{"formula": "intermetallic CrIr2Zn", "sg": "P4/mmm, #123", "xc": "RPA@r²SCAN", "remark": "doubtful: it includes the strain energy of another functional's geometry", "heat of formation [eV/atom]": -0.2}
{"formula": "Cs3ReO4", "sg": "I-42m", "xc": "rSCAN", "effective mass of electrons [m0]": 0.97}
{"formula": "Hf3S5Te", "sg": "P3m1, #156", "case": "under biaxial strain of +1.2% in the (0001) plane", "xc": "r²SCAN+D3(BJ)", "cell parameter a [Å]": 3.711, "cell parameter along the c axis [Å]": 18.04, "crystallographic density Dx [g/cm³]": 6.355, "mean nearest-neighbor separation [Å]": 2.581, "minimum distance from S to its nearest neighbors [Å]": 2.515, "longest S bond length in the first coordination shell [Å]": 2.558}
{"formula": "intermetallic Cr5Rh", "sg": "P4/mmm, #123", "xc": "DFT (r2SCAN)", "remark": "doubtful", "cell parameter a [Å]": 2.968, "cell parameter along the c axis [Å]": 9.011, "crystallographic density Dx [g/cm³]": 7.593, "mean nearest-neighbor separation [Å]": 2.561}
{"formula": "Ag5Te2Cl", "sg": "C2/m, #12", "xc": "PBE0-1/3", "calculated minimum direct band gap [eV]": 3.359}
{"formula": "intermetallic Mg3Y4Sn", "sg": "R-3m, #166", "xc": "DFT (PBEsol)", "heat of formation [eV/atom]": -0.3}
{"formula": "SbCl5", "sg": "P2_1/c, #14", "case": "at p = 4 GPa", "xc": "rVV10", "mean atomic volume [A^3/atom]": 23, "measured": "SbCl5 (P21/c) at ambient pressure: volume 27.27 Å³/atom (diffraction)"}
{"formula": "CdBe4S3Te2", "sg": "Imm2", "case": "+1.12% shear strain between [001] and [100]", "xc": "hybrid DFT (HSE06)", "calculated Eg [eV]": 1.6}
{"formula": "intermetallic Fe6CoPt2Ni3", "sg": "P4mm, #99", "xc": "PET-OMat-S (machine-learned potential)", "incompressibility [GPa]": 177}
{"formula": "Ba4Zr3S10 (barium zirconium sulfide)", "sg": "I4/mmm, #139", "case": "uniaxial [110] strain of -3%", "xc": "hybrid DFT (HSE06)", "calculated minimum direct band gap [eV]": 1.390, "energy relative to the unstrained structure [meV atom⁻¹]": 6.764, "uniaxial stress (+ tensile, − compressive) [GPa]": -2.768}
{"formula": "intermetallic Au7Cu2", "sg": "C2/m, #12", "xc": "DFT (r2SCAN)", "electronic density of states near the Fermi level (within about 0.2 eV) [states/eV per atom]": 0.284}
{"formula": "intermetallic Pd5Al", "sg": "Pmmn, #59", "xc": "EAM (force field)", "incompressibility [GPa]": 161}
{"formula": "ZrTiSnS6 (zirconium titanium tin sulfide)", "sg": "P3m1, #156", "xc": "optPBE-vdW", "remark": "doubtful: it includes the strain energy of another functional's geometry", "heat of formation [eV/atom]": -1.2}
{"formula": "intermetallic LaPtPdIn2", "sg": "P4/nmm, #129", "xc": "PET-OMat-S (machine-learned potential)", "remark": "without LO-TO splitting", "highest optical phonon frequency at Γ [cm^-1]": 188}
{"formula": "Sr2NiPtO6 (strontium nickel platinum oxide)", "sg": "P-3m1, #164", "xc": "DFT (r2SCAN)", "effective mass of electrons [m0]": 1.23}
{"formula": "BaMgAg2P2O8", "sg": "P-3", "xc": "DFT (PBEsol)", "VRH shear modulus G [GPa]": 42.46, "Young's modulus E in the Hill approximation [GPa]": 111.4, "C11 [GPa]": 185.3, "C12 [GPa]": 91.48, "C13 [GPa]": 60.90}
{"formula": "PdMoO4 (palladium molybdenum oxide)", "sg": "P2/c, #13", "xc": "PET-OMat-S (machine-learned potential)", "remark": "without LO-TO splitting", "highest optical phonon frequency at Γ [cm^-1]": 690}
{"formula": "CoPtNi2Si5 (cobalt platinum nickel silicide)", "sg": "Imm2, #44", "xc": "SevenNet-l3i5 (machine-learned potential)", "remark": "doubtful: it relaxed to a cell whose proportions differ from the given one's by over 8%", "mean atomic volume [A^3/atom]": 14}
{"formula": "TiRuSi", "sg": "P-62m", "xc": "mBEEF", "mean atomic volume [A^3/atom]": 14, "measured": "TiRuSi (Ima2): volume 14.16 Å³/atom (diffraction)"}
{"formula": "Na3Mn2BiO6 (sodium manganese bismuth oxide)", "sg": "C2, #5", "case": "under biaxial strain of +2.25% in the (001) plane", "xc": "EV93", "remark": "doubtful", "harmonic average of the effective mass of holes over crystal directions [m0]": 1.898}
{"formula": "Sr2CdPd4Sb3 (strontium cadmium palladium antimonide)", "sg": "P-4m2, #115", "xc": "vdW-DF-cx", "remark": "doubtful", "electronic density of states near the Fermi level (within about 0.2 eV) [states/eV per atom]": 0.430}
{"formula": "NaLiAuF6", "sg": "P-31c", "xc": "DFT (PBEsol)", "heat of formation [eV/atom]": -1.8}
{"formula": "SnZr4Se6Te4", "sg": "P3m1, #156", "xc": "hybrid DFT (HSE06)", "remark": "doubtful: it includes the strain energy of another functional's geometry", "heat of formation [eV/atom]": -1.1}
{"formula": "ZnBeSi2As4", "sg": "I-4, #82", "xc": "HSEsol", "calculated Eg [eV]": 1.7}
{"formula": "Y4ZrN5", "sg": "I4/m", "xc": "WC", "electronic density of states near the Fermi level (within about 0.2 eV) [states/eV per atom]": 0.147}
{"formula": "TiMoReSe6", "sg": "P3m1", "xc": "DFT (LDA)", "net magnetization [Bohr magnetons per atom]": 0.0}
{"formula": "CaHF", "sg": "P4/nmm", "xc": "SevenNet-l3i5 (machine-learned potential)", "mean atomic volume [A^3/atom]": 14}
{"formula": "Fe5InAl4", "sg": "P4/mmm", "xc": "SevenNet-l3i5 (machine-learned potential)", "mean atomic volume [A^3/atom]": 13}
{"formula": "PtSn2Nb2S10 (platinum tin niobium sulfide)", "sg": "P-3m1, #164", "case": "at p = 4 GPa", "xc": "SG4", "calculated Eg [eV]": 0.0}
{"formula": "Hf4N2O5", "sg": "I4cm, #108", "xc": "hybrid DFT (HSE06)", "remark": "doubtful: two programs disagree under PBEsol", "heat of formation [eV/atom]": -3.0}
{"formula": "Tl2PdS2 (thallium palladium sulfide)", "sg": "Cmc2_1, #36", "xc": "hybrid DFT (HSE06)", "calculated Eg [eV]": 0.5}
{"formula": "C4H4O2", "sg": "P2_1, #4", "case": "at p = 2 GPa", "xc": "HSE06+D3", "calculated Eg [eV]": 4.9}